Formula, Symmetry, Case, Theory, Remark, Result, measured
Ta2O5, "Cmmm, No. 65", -, SevenNet-l3i5 (machine-learned potential), -, volume 14.2 Å³/atom, Ta2O5 (Pmmm): volume 12.73 Å³/atom (diffraction)
inverse perovskite Ba3PbO, -, -, GGA-PBE, -, density 6.297 g/cm³, -
In3AlPSb3, "Amm2, No. 38", -, PET-MAD-S 1.6+D3(BJ) (machine-learned potential), -, volume 30.6 Å³/atom, -
Al5As4Sb, "R3m, No. 160", "(11-20) surface plane, 4.1-Å-thick slab", revPBE+D3(BJ), -, ionization energy 5.58 eV, -
AgAl, "P-6m2, No. 187", "(11-20) surface plane, 8.8-Å-thick slab", GGA-PBEsol, -, surface energy 1.09 J/m2, -
MgZn3O4, "Pmm2, No. 25", "neutral zinc on the magnesium site (ZnMg), pure-element reservoirs, 32-atom supercell", MACE-MPA-0 (machine-learned potential), -, formation energy 2.38 eV, -
δ-HfN, -, "(001) surface plane, 13.6-Å-thick slab", r2SCAN+D3(BJ)-ATM, -, density of states within about 0.2 eV of the Fermi level 0.272 states/eV per atom, -
BaYCu2O5, "P4/mmm, No. 123", "neutral missing copper atom (VCu), pure-element reservoirs, 36-atom supercell", r²SCAN, doubtful: it includes the strain energy of another functional's geometry, formation energy 2.69 eV, -
ReCrO6, P4/mmm, -, GGA-PBE, doubtful, volume 12.8 Å³/atom, -
RbLi2Au3, P-3m1, -, PET-MAD-S 1.6 (machine-learned potential), -, volume 23.3 Å³/atom, -
AlB2-type ZrB2, P6/mmm, "O substituting for B, 1 in 16", SevenNet-0 (machine-learned potential), -, substitution energy 0.38 eV, -
MgCu2-type CaAl2, -, "zirconium substituting for calcium (ZrCa), 25% Zr-doped", GGA-PBE, -, density of states within about 0.4 eV of the Fermi level 0.470 states/eV per atom, -
BiInSb2Te6, Cm, "sheet, 1 layer", DFT-LDA, doubtful, electron affinity 5.02 eV, -
HfSSe, P3m1, "Bi substituting for Hf (site 4 of 5), 1 in 15", PET-OMAD-S+D3(BJ) (machine-learned potential), -, substitution energy 3.93 eV, -
Ga2PAs, "P3m1, No. 156", -, HSE06@PBE, -, calculated band gap 1.62 eV, "Ga2PAs (alloy, F-43m): band gap 2.0 eV (300 K)"
Na2O, "Fm-3m, No. 225", -, HSE06@PBE, -, calculated band gap 3.50 eV, -
GaAl4As3Sb2, R3m, "(11-20) surface, 4.2 Å film", DFT-LDA, -, ionization energy 5.47 eV, -
SnMoS4, "P-6m2, No. 187", "neutral missing sulfur atom (VS) (next to 3 Mo), pure-element reservoirs, 24-atom supercell", rev-vdW-DF2, -, formation energy 3.70 eV, -
Ir4Cd, R-3m, -, r²SCAN, -, calculated band gap 0.00 eV, -
Al2Cu, "C2/m, No. 12", -, GGA-PBEsol, -, shortest distance between two atoms 2.619 Å, -
ScAu2, "I4/mmm, No. 139", "(001) surface plane, 4.4-Å-thick slab", GGA-PBE, -, density of states within about 0.2 eV of the Fermi level 0.778 states/eV per atom, -
TiVSi4, "F222, No. 22", "(110) surface plane, 4.1-Å-thick slab", GGA-PBE, doubtful, density of states within about 0.2 eV of the Fermi level 0.756 states/eV per atom, -
CoAgAl2, "P4/mmm, No. 123", "nickel substituting for cobalt (NiCo), doped with 25% nickel, biaxially strained by -3% in the ordered crystal's own (001) plane", GGA-PBEsol, doubtful, net spin moment of the cell 0.964 μB, -
Ca2Be4As3P, "P1, No. 1", "tellurium substituting for arsenic (TeAs) (site 2 of 3), 1/15 substitution", MS2, doubtful: it includes the strain energy of another functional's geometry, substitution energy 1.10 eV, -